Task: estimate the rev-vdW-DF2 result for orthorhombic CaS2 (calcium disulfide) [Pna21].
Answer: volume 22.2 Å³ per atom

Q: What does DFT-r2SCAN give for Ta3MoC4 [R-3m]?
A: The volume is 10.9 Å³ per atom.

Q: What does HISS give for Hf5Cd4Al [P4/mmm] (+1% biaxial strain in the (001) plane)?
A: The volume is 20.7 Å³ per atom.

Task: estimate the DFT (LDA) result for tetragonal Mg2ZnS2Se [I4mm].
Answer: volume 17.2 Å³ per atom

Task: estimate the DFT-r2SCAN result for Pb4CdTe5 [I4/mmm].
Answer: volume 33.6 Å³ per atom

Q: What does PBE+U give for monoclinic FeCo3Zn3O8 [C2/m]?
A: The volume is 10.4 Å³ per atom.

Q: What does DFT-HSE06 give for Au4Mg3 [Immm]?
A: The volume is 17.7 Å³ per atom.

Task: estimate the PBEsol+D3 result for trigonal MgCd2Te3 [P3m1].
Answer: volume 33.2 Å³ per atom

Task: estimate the DFT-PBEsol result for tetragonal Ag8Sn [I4/mmm].
Answer: volume 17.3 Å³ per atom

Task: estimate the rev-vdW-DF2 result for orthorhombic HfS3 (hafnium trisulfide) [Cmcm].
Answer: volume 20.6 Å³ per atom

Q: What does WC give for monoclinic Pb3S2Se [C2/c]?
A: The volume is 26.5 Å³ per atom.

Task: estimate the DFT-PBEsol result for tetragonal CaCoNiSi2 [I-4m2].
Answer: volume 14.7 Å³ per atom

Q: What does TM give for CaPdPO6 [P312]?
A: The volume is 11.5 Å³ per atom.

Q: What does DFT-r2SCAN give for tetragonal Sc2FeZn4Ge2 [I4/mmm] (ferromagnetic (001) planes stacked antiferromagnetically)?
A: The volume is 16.9 Å³ per atom.

Task: estimate the DFT-PBEsol result for cubic Cs2LiNF6 [Fm-3m] (P = 9 GPa).
Answer: volume 12.8 Å³ per atom

Task: estimate the DFT-r2SCAN result for Co2AgCu [P4mm].
Answer: volume 12.7 Å³ per atom

Task: estimate the r²SCAN+rVV10 result for Ba3FeTa2O9 [P-3m1] (-3% biaxial strain in the (0001) plane).
Answer: volume 13.0 Å³ per atom

In experiments on YB12 (Fm-3m), the volume is 8.11 Å³/atom (diffraction).
Q: What does OFR2 give for YB12 [Fm-3m]?
A: The volume is 8.1 Å³ per atom.

In the lab, unstrained V3Pd (Pm-3n) shows a volume of 14.07 Å³/atom (diffraction).
Task: estimate the DFT-PBEsol result for A15 V3Pd [Pm-3n] (+1% uniaxial strain along [111]).
Answer: volume 13.4 Å³ per atom

Q: What does DFT-PBEsol give for Mg3Hg4Se2Te5 [R3m]?
A: The volume is 32.0 Å³ per atom.

Task: estimate the DFT-PBEsol result for triclinic Ag2InGaSeTe3 [P1] (P1 ordered phase, 50% dissimilar pairs).
Answer: volume 30.0 Å³ per atom

Q: What does PET-OMat-S (machine-learned potential) give for orthorhombic LuZn2Ga [Cmcm]?
A: The volume is 17.9 Å³ per atom.

Task: estimate the MACE-MPA-0 (machine-learned potential) result for tetragonal HfNbCoSi2 [I-4m2].
Answer: volume 15.6 Å³ per atom

Q: What does DFT (LDA) give for VMo3 [Fm-3m] (at 5 GPa)?
A: The volume is 14.2 Å³ per atom.